r2SCAN+rVV10 gives the (001) surface of orthorhombic Pb2O3 in Pnma (5.9 Å thick) a surface energy of 0.59 J/m².

DFT (PBEsol) predicts that SrIn2O4 in P21/m has a volume of 14.7 Å³ per atom. In the lab, SrIn2O4 (Pnma) shows a volume of 13.10 Å³/atom (diffraction).

DFT (LDA) gives the (110) surface of tetragonal Y2NiZn in P4/mmm (9.7 Å thick) a density of states within about 0.2 eV of the Fermi level of 0.780 states/eV per atom.

hybrid DFT (HSE06) predicts that tetragonal SrBe2N2 in I4/mcm has a lattice constant a of 5.584 Å, a lattice constant c of 7.556 Å, a density of 3.769 g/cm³, a mean distance to the nearest neighbour of 1.857 Å and a shortest distance between two atoms of 1.620 Å. Measurements on it find a = 5.621, c = 7.551 Å (diffraction).

DFT (PBEsol) predicts that monoclinic NaAuO2 in P21/m has a lattice constant a of 3.599 Å, a lattice constant b of 5.887 Å and a lattice constant c of 5.893 Å.

DFT (r2SCAN) predicts that tetragonal Na2CdSiS4 in I-42m has an electron effective mass of 0.34 electron masses.

RS-DDH gives orthorhombic perovskite CaTiO3 a calculated widest gap near the Fermi level of 4.084 eV and a calculated gap between filled and empty levels of 4.084 eV. As measured, it has a band gap of 3.4 eV.

PBEsol+SOC predicts that a sheet of Mg2VI6 in P-31m (1 layer) has a magnetic moment of 0.33 μB per atom.